Calculated properties

## monoclinic VBi2LiO6 in #9
r2SCAN+rVV10 results
net moment: 0.00 μB/atom

## tetragonal Fe5SiB2 in #140
r2SCAN meta-GGA results
net moment: 1.41 μB/atom
measured: saturation moment per atom 1.133 μB (tetragonal Cr5B3 type, ceramic, 5 K, SQUID magnetometry)

## Mg2TcO4 in Imm2
r2SCAN meta-GGA results
net moment: 0.00 μB/atom

## hexagonal Co7TiSc11B16 in #191
r2SCAN meta-GGA results
remark: the magnetic order is undecided
net moment: 0.28 μB/atom

## Ba2Ca3O5 in P-3m1
r2SCAN meta-GGA results
net moment: 0.00 μB/atom

## NiMnS2 in R-3m
r2SCAN+rVV10 results
net moment: 0.75 μB/atom

## triclinic Cu5SeS4 in #2
r2SCAN+rVV10 results
net moment: 0.00 μB/atom

## CoSn2O6 in P-3m1
r2SCAN+U+rVV10 results
remark: the magnetic order is undecided
net moment: 0.11 μB/atom

## tetragonal FeYC in #131
r2SCAN meta-GGA results
net moment: 0.00 μB/atom

## tetragonal Sn2ZrO6 in #136
r2SCAN+rVV10 results
net moment: 0.00 μB/atom

## triclinic SnAl2MgO6 in #1
r2SCAN meta-GGA results
net moment: 0.00 μB/atom

## tetragonal GaGe2As in #122
r2SCAN+rVV10 results
net moment: 0.00 μB/atom

## orthorhombic In3GdO6 in #19
r2SCAN meta-GGA results
remark: the magnetic order is undecided
net moment: 0.00 μB/atom

## orthorhombic CSb3 in #51
r2SCAN+rVV10 results
net moment: 0.00 μB/atom

## orthorhombic Y2Sr3Si3 in #55
r2SCAN meta-GGA results
net moment: 0.00 μB/atom

## orthorhombic Ba3B19O7 in #31
r2SCAN meta-GGA results
net moment: 0.00 μB/atom

## tetragonal InMgN in #119
r2SCAN meta-GGA results
net moment: 0.00 μB/atom

## MoFeSi in Ama2
r2SCAN meta-GGA results
net moment: 0.00 μB/atom

## monoclinic LiK3SiO4 in #14
r2SCAN meta-GGA results
net moment: 0.00 μB/atom

## W4Fe2Ge in I4/mmm
r2SCAN meta-GGA results
net moment: 0.74 μB/atom

## triclinic BaAl2O6Te in #1
r2SCAN meta-GGA results
net moment: 0.00 μB/atom

## tetragonal ZnRhTa in #107
r2SCAN meta-GGA results
net moment: 0.00 μB/atom

## cubic WNa2O4 in #227
r2SCANh results
net moment: 0.00 μB/atom

## cubic ThCu6O8 in #225
r2SCAN+U results
net moment: 0.00 μB/atom

## monoclinic Al3PdFe2 in #12
r2SCAN meta-GGA results
net moment: 0.00 μB/atom

## NiTeO4 in P-421m
r2SCAN+U results
net moment: 0.00 μB/atom

## AlSi3N5 in P63
r2SCAN meta-GGA results
net moment: 0.00 μB/atom

## Ba3YN3 in P1
r2SCAN meta-GGA results
remark: the magnetic order is undecided
net moment: 0.01 μB/atom

## Ni4Pd in I4/m
r2SCAN+rVV10 results
net moment: 0.68 μB/atom

## cubic BeNaSb in #198
r2SCAN meta-GGA results
net moment: 0.00 μB/atom

## SrZn2MoN4 in Pna21
r2SCAN meta-GGA results
net moment: 0.00 μB/atom

## Ni2GeTe5 in Pm
r2SCAN+rVV10 results
net moment: 0.00 μB/atom